Crystal	Space group	Case	measured	Theory	Result
BiAgCs2Br6 double perovskite	-	-	C44 = 10.1 GPa (single crystal, 293 K, Brillouin light scattering)	r²SCAN+D3	elastic constant C33 46.1 GPa; elastic constant C44 8.3 GPa; elastic constant C66 8.3 GPa
wurtzite CdSe	P63mc	-	a = 4.3, c = 7.02 Å (hexagonal, single crystal)	r²SCAN+D4	a-axis length 4.324 Å; length of lattice vector c 7.050 Å
cubic PrH2	-	-	a = 5.515 Å	RPBE	a-axis length 5.605 Å
Ga4SnS7	Pc	-	volume = 22.91 Å³/atom (293 K, diffraction)	BLYP	volume 26.3 Å³/atom
orthorhombic RbSb	P212121	-	volume = 42.17 Å³/atom (diffraction)	AM05	volume 43.6 Å³/atom
tetragonal Ag2KPS4	I-42m	-	band gap = 2.92 eV (powder, optical absorption edge)	PBE0	computed VBM–CBM gap 3.07 eV
orthorhombic VOCl	Pmmn	-	ordered moment = 1.48 μB (orthorhombic, for V, 4 K)	r²SCAN+U+rVV10	spin moment per V atom 1.51 Bohr magnetons
rock-salt EuTe	-	-	C11 = 93.6 GPa (single crystal, 77.6 K, ultrasonic velocities), C12 = 6.7 GPa (77.6 K)	DFT-PBEsol	aggregate shear modulus 26.4 GPa; effective isotropic Young modulus Y 64.6 GPa; isotropic transverse contraction ratio 0.224; elastic constant C11 109 GPa; elastic constant C12 3.8 GPa; elastic constant C13 3.8 GPa
CsYZnSe3	Cmcm	-	volume = 29.82 Å³/atom (153 K, diffraction)	B3LYP	volume 32.6 Å³/atom
monoclinic AuRbCl4	C2/c	on the r2SCAN+rVV10 structure	-	r²SCANh	computed Eg (direct) 2.92 eV
rock-salt AgBr	-	on the r2SCAN structure	band gap = 2.7 eV (rock-salt)	an optimally tuned hybrid with spin-orbit coupling	computed VBM–CBM gap 2.82 eV
rock-salt MgS	Fm-3m	on the r2SCAN+rVV10 structure	electronic permittivity = 5.11 (rock-salt)	DFT-r2SCAN	ion-clamped dielectric constant 4.90